At the rev-vdW-DF2 level, Lu₄CO₂Se₂ (R3̄m, #166) shows a net magnetic moment μ of 0.0 Bohr magnetons per atom.
According to DFT (r2SCAN), TcNbSrKO₆ (P4/nmm, #129) has a max. atomic moment of 1.53 μB, a saturation magnetization of 0.00 T and an E(lowest non-FM order) − E(FM) of -132 meV per magnetic atom.
According to DFT (r2SCAN), Co₂Ti₂Si (Immm, #71) has a formation energy from the elements of -0.5 eV/atom.
At the r2SCAN+rVV10 level, OsCrKO₆ (Imma, #74) shows a ρ_calc of 5.18 g/cm3, a cohesive energy (E_coh) of 4.97 eV/atom and a DOS at E_F of 0.423 per eV per atom.
At the DFT (r2SCAN) level, nickel antimony sulfide (P2₁3, #198) shows a computed band gap E_g of 0.0 eV. In the lab, it shows a band gap of 0 eV (metallic, no gap).
At the DFT (r2SCAN) level, Li2Sn (P-3m1) shows a net magnetic moment μ of 0.0 Bohr magnetons per atom.
According to r2SCAN+rVV10, Tl2PtO2 (Ibam) has a net magnetic moment μ of 0.0 Bohr magnetons per atom.
According to hybrid DFT (HSE06), PbBiO2F (P-1) has a computed band gap E_g of 3.2 eV.
At the r2SCAN+U level, UNiO₄ (I4̄m2, #119) shows a ρ_calc of 7.19 g/cm3 and an energy above the lowest-energy combination of other phases of 72 meV atom⁻¹.
At the r2SCAN+rVV10 level, NbAgCs₂Se₄ (Fddd, #70) shows a volume of 34 A^3/atom. Measurements on it find a volume of 34.89 Å³/atom (diffraction).
At the G0W0@r2SCAN level, elpasolite cesium sodium scandium chloride shows a smallest direct quasiparticle gap from G0W0 on top of r2SCAN of 7.42 eV and a direct QP gap minus fundamental QP gap (G_0W_0 from r2SCAN) of 0.00 eV.
According to DFT (r2SCAN), Nb₃B₂C (Cmmm, #65) has a volume of 12 A^3/atom.